| Compound | Space group | System | Functional | Remark | Result | lab value |
|---|---|---|---|---|---|---|
| NaAgF2 | P63/mmc | neutral F vacancy, 32-atom cell | HSE | - | computed width of the largest electronic gap close to EF 2.158 eV; computed energy separation between the highest filled and lowest empty states 0.000 eV | - |
| TbZrSb(100) surface | I4/mmm | 4.2 Å thick | GGA-PBEsol | - | average nearest-neighbour interatomic distance 3.007 Å; film thickness t from the outermost nuclear positions 2.155 Å; minimum interatomic distance 2.979 Å | - |
| Hf₃Cr₂N₅(001) surface | I4/mmm | 10.9 Å thick | GGA-PBEsol | - | WF 2.44 eV | - |
| La₇YO₁₂ | Pm | - | GGA-PBEsol | - | E_form -3.41 eV per atom | - |
| Au3Cu8 | C2/m | - | HSE | - | N(E) within ~0.4 eV of EF 0.233 states/eV per atom | - |
| SrAsF | Cmcm | - | MS1 | - | N(E) within ~0.4 eV of EF 0.157 states/eV per atom | - |
| SrRuPF | P4/nmm | (100) surface, 6.0 Å film | r²SCAN | - | surface energy per unit area 1.35 J/m² | - |
| AgAlS2 | P3m1 | - | optB86b-vdW | - | volume 18.3 Å^3/atom | volume 18.14 Å³/atom (diffraction) |
| RuPt₇Al₈ | Pm-3m | - | LAK | - | E_form -0.94 eV per atom | - |
| TiNb2 | I4/mmm | Ta substituting for Ti, 1 in 9 | PET-OMAD-S (machine-learned potential) | - | substitutional energy -0.13 eV | - |
| SrP₂(001) surface | P2₁/c | 8.9 Å thick | LDA | doubtful: the cells may differ in a second way, such as a distortion that only some of them made, so their differences needn't come from the stated change | conduction band minimum below the vacuum level 3.44 eV | - |
| Cs₂Br₂Cl₃F | P3m1 | - | HSE | - | mixing enthalpy with respect to P63/mmc CsBrF₂ and P63/mmc CsBrCl₂ 13.18 meV atom⁻¹ | - |
| Ta₂WMo₈(001) surface | C2/m | 13.6 Å thick | r2SCAN+SOC | - | N(E) within ~0.2 eV of EF 0.747 states/eV per atom | - |
| Sr₃Pd₂Ge₄(110) surface | C2/m | 7.8 Å thick | HSE | - | N(E) within ~0.2 eV of EF 0.404 states/eV per atom | - |
| YbRhIn5 | P4/mmm | neutral Rh vacancy, 28-atom cell | r2SCAN+SOC | doubtful: the average over energy may be far from the value at the Fermi level itself, and can even change the other way | N(E) within ~0.4 eV of EF 1.429 states/eV per atom | - |
| HfZrVS₆ | R3 | neutral vanadium antisite on the Hf site, 36-atom supercell | r2SCAN+D3(BJ)-ATM | - | DOS spin polarization near EF 86.08 %; net spin magnetic moment per cell 5.007 μB; highest spin moment of any atom 1.318 μB | - |
| CuGe(10-10) surface | P6₃/mmc | 13.1 Å thick | HSE | - | computed band gap Eg 0.00 eV | - |
| LiN3 | R-3m | (11-20) surface, 6.5 Å film | GGA-PBEsol | - | conduction band minimum below the vacuum level 2.19 eV | - |
| CoC₄N₂H₈O₄ | C2/m | - | SCAN+rVV10 | - | highest spin moment of any atom 2.699 μB | - |
| V₇Ge | I4/mmm | neutral Ge antisite on the vanadium site (site 2 of 3), in the germanium-rich limit, using a cell of 32 atoms | GGA-PBEsol | - | ΔEf -1.64 eV | - |
| La₃Zn₂ | I4/mmm | - | PET-MAD-S 1.6 (machine-learned potential) | - | Voigt–Reuss–Hill shear modulus 12.88 GPa; E_Hill 34.28 GPa; single-crystal elastic constant C11 49.27 GPa; single-crystal elastic constant C12 29.59 GPa; single-crystal elastic constant C13 29.16 GPa; single-crystal elastic constant C33 35.60 GPa | - |
| Cu₁₂AlAg₃ | Immm | - | PET-OMAD-S (machine-learned potential) | doubtful | mixing enthalpy with respect to Immm Cu₃Al and Immm Cu₃Ag 4.185 meV atom⁻¹ | - |
| NbS | P-6m2 | Se substituting for S, 5.56% Se | r2SCAN+SOC | - | N(E) within ~0.4 eV of EF 0.583 states/eV per atom | - |
| La₂NTe | P4/nmm | - | GGA-PBEsol | - | volume 25.6 Å^3/atom | - |
| V₃Zn₃Al(0001) surface | P6₃/m | 4.3 Å thick | GGA-PBEsol | - | WF 4.59 eV | - |
| Co₄Pt₃Ni | Immm | - | MACE-MPA-0 (machine-learned potential) | - | E_form -0.08 eV per atom | - |
| BaPd₂Ga(10-10) surface | P6₃/mmc | 3.8 Å thick | r2SCAN+SOC | - | surface energy per unit area 1.15 J/m² | - |
| ordered Hf₁.₅Ti₁.₅Si₂ | Amm2 | - | GGA-PBEsol | - | N(E) within ~0.4 eV of EF 0.693 states/eV per atom; mixing enthalpy with respect to P4/mbm Hf₃Si₂ and P4/mbm Ti₃Si₂ 32.35 meV atom⁻¹ | - |
| SiTe2 | P21/c | sheet, 2 layers | GGA-PBEsol | - | conduction band minimum below the vacuum level 3.94 eV | - |
| RhCoZnAl(110) surface | F-43m | 4.1 Å thick | r²SCAN | - | magnetization M 0.41 Bohr magnetons per atom | - |
| Au₃Bi₃In₂ | Pmmm | - | r²SCAN | - | N(E) within ~0.4 eV of EF 0.430 states/eV per atom | - |
| Zr₃ZnN | Cmcm | - | HSEsol | - | computed band gap Eg 0.00 eV | - |